Calculated properties

- rhombohedral Sn₃TeSe₈ in R-3m, no. 166, nanosheet, number of layers: 2: HSE06+D3(BJ) theoretical lowest direct bandgap 1.457 eV
- orthorhombic MoSSe in Pnnm, no. 58, nanosheet, 1-layer: HISS+SOC theoretical lowest direct bandgap 2.030 eV, direction-averaged hole mass mh (harmonic mean) 0.429 m_e
- monoclinic KTaO₃ (potassium tantalum oxide) in C2/c, no. 15, (110) surface plane, 7.8 Å thick film: vdW-DF theoretical lowest direct bandgap 3.478 eV; vs experiment: bulk KTaO3 (Pm-3m): smallest direct gap 4.35 eV (single crystal, spectroscopic ellipsometry)
- CsBiSTe in R3m: r²SCAN+D4 theoretical lowest direct bandgap 1.763 eV